Compound; Symmetry; Case; Method; Remark; Result; measured
Ca₂InO₆Sb; C2/m; (100) biaxial strain, ε = +1.6%; DFT-r2SCAN; -; volume 12.9 Å³/atom; -
BaF₆Si; Fm3̄m; (001) biaxial strain, ε = +4.5%; DFT-PBEsol; -; mean in-plane stress, positive in tension 3.885 GPa; -
Ba₁₀CaLa; I4/mmm; -; WC; doubtful: it includes the strain energy of another functional's geometry; formation energy 0.07 eV/atom; -
Pb₅S₅SnTe; P3m1; -; HISS; -; lowest optical phonon at the zone centre (negative if imaginary) 18.19 cm⁻¹; -
Cl₂I₄Rb₂Zr; C2/m; (001) biaxial strain, ε = +1%; DFT-HSE06; -; volume 41.1 Å³/atom; -
Al₃As₇B₂Ga₂; R3m; -; PET-OMat-S (machine-learned potential); -; formation energy -0.13 eV/atom; -
CuV₃Zn; I4mm; -; PET-OMat-S (machine-learned potential); -; bulk modulus 147 GPa; -
Ga₂InSeTe₂; Cm; (001) biaxial strain, ε = -3%; HISS+SOC; -; calculated smallest direct gap 2.013 eV; -
AlGeSi6; R3; -; DFT-HSE06; -; density of states within about 0.2 eV of the Fermi level 0.177 states/eV per atom; -
HgMgTe₂; I4̄2d; -; DFT-HSE06; -; calculated band gap 1.58 eV; -
Mo4GaC2As; P-6m2; -; PET-OMAD-S (machine-learned potential); -; bulk modulus 192 GPa; -
AuCoS₂; P6₃/mmc; -; DFT-r2SCAN; -; formation energy -0.47 eV/atom; -
GaN₂Sc; P2/m; (100) biaxial strain, ε = -1.2%; DFT-PBEsol; -; calculated band gap 1.28 eV; -
As₂B₅Bi₂Sb; R3m; -; DFT-PBEsol; -; bulk modulus 104 GPa; -
Hf₂Se₈TiZr; P3m1; -; rVV10; -; formation energy -1.22 eV/atom; -
MnFeZn4; P4/mmm; +1.6% uniaxial strain along [100]; vdW-DF; -; calculated band gap 0.00 eV; -
AlBaCd; I4/mmm; -; PET-OMAD-S (machine-learned potential); -; bulk modulus 27 GPa; -
CsRbAl2S4; C2; -2% uniaxial strain along [010]; MACE-MPA-0 (machine-learned potential); -; "energy relative to the unstrained cell 0.597 meV/atom; uniaxial stress, positive in tension -0.308 GPa"; -
KORb₅STe; P4mm; -; SevenNet-l3i5 (machine-learned potential); -; volume 46.2 Å³/atom; -
δ-GaSe; P6₃mc; uniaxial strain ∥ [112̄0]: +2%, transverse dimensions constant; RS-DDH; -; calculated smallest direct gap 1.674 eV; GaSe (P63mc): band gap 3.0 eV (film, 2 layers, 77 K, scanning tunnelling spectroscopy)
Cu2SnBr6; R-3; at 8 GPa; PET-MAD-S 1.6+D3(BJ) (machine-learned potential); -; volume 21.3 Å³/atom; -
GaS; R3m; +1.5% biaxial strain in the (0001) plane; r2SCAN+D3(BJ); -; "lattice constant a 3.630 Å; lattice constant c 23.02 Å; density 3.859 g/cm³; mean distance to the nearest neighbour 2.342 Å; shortest distance from Ga to its first shell of neighbours 2.342 Å; longest distance from Ga to its first shell of neighbours 2.435 Å"; "unstrained GaS (3-layer polytype, R3m): a = 3.601, c = 23.38 Å (powder, X-ray diffraction); unstrained GaS (P63/mmc): density 3.86 g/cm³ (298 K)"
BeCd3S4; P-43m; -; DFT-r2SCAN; -; "lowest optical phonon at the zone centre (negative if imaginary) 56.54 cm⁻¹; mean lattice thermal conductivity at 300 K 7.841 W/(m K); mean lattice thermal conductivity at 300 K with a single isotope of each element 8.152 W/(m K)"; -
KNaO₂Zn; C2/c; -; SevenNet-0 (machine-learned potential); -; formation energy -1.39 eV/atom; -
GeSSc₂Te₃; R3m; (0001) biaxial strain, ε = +1%; r2SCAN+rVV10; -; strain normal to the (0001) plane -0.585 %; -
Sr3CaMg2; P4/mmm; on the lattice of Ba3CaMg2; DFT-r2SCAN; -; phonon-limited resistivity at 300 K 24.0 μΩ cm; -
Y3Au2In; P4/mmm; -; MS-B86bl; -; density of states within about 0.2 eV of the Fermi level 0.577 states/eV per atom; -
Ag₃CuNi; Cm; -; DFT (LDA); -; density of states within about 0.4 eV of the Fermi level 0.587 states/eV per atom; -
Fe₂Ga₂Ge; P3̄m1; -; DFT-r2SCAN; not the ground state; volume 14.9 Å³/atom; -
Cl₆GaIn₂Na; R3̄; -; DD-PBE0; -; calculated band gap 4.13 eV; -
F₄MgTl₂; I4/mmm; -; AFQMC; -; cohesive energy 4.066 eV/atom; -
Sc2Se2O6ClF; Pm; -; DFT-PBEsol; -; static dielectric constant 9.1; -